compound, space group, system, functional, remark, top zone-centre optical mode [cm-1], measured
CdGa2GeAs4, I-42m, on the lattice of CdGa2SnAs4, DFT-LDA, without LO-TO splitting, 247, -
BaScSiF, P4/nmm, "+1.5% biaxial strain in the (100) plane, other dimensions held", r2SCAN meta-GGA, without LO-TO splitting, 311, -
FeB-type hafnium monosilicide, -, at 7.5 GPa, r2SCAN meta-GGA, without LO-TO splitting, 443, -
CsSrTlCl6, P312, -, r2SCAN meta-GGA, without LO-TO splitting, 240, -
LaPtAs, I4_1md, -, SevenNet-0 (machine-learned potential), without LO-TO splitting, 180, -
GaGeSb, R-3m, -, DFT (PBEsol), without LO-TO splitting, 248, -
lithium indium disulfide, P-4m2, -, DFT (PBEsol), without LO-TO splitting, 380, "LiInS2 (Pna21): highest zone-centre phonon = 400 cm⁻¹ (at room temperature, by infrared reflectivity, on a single crystal)"
AuBGeO4, I-4, -, MACE-MPA-0+D3(BJ) (machine-learned potential), without LO-TO splitting, 907, -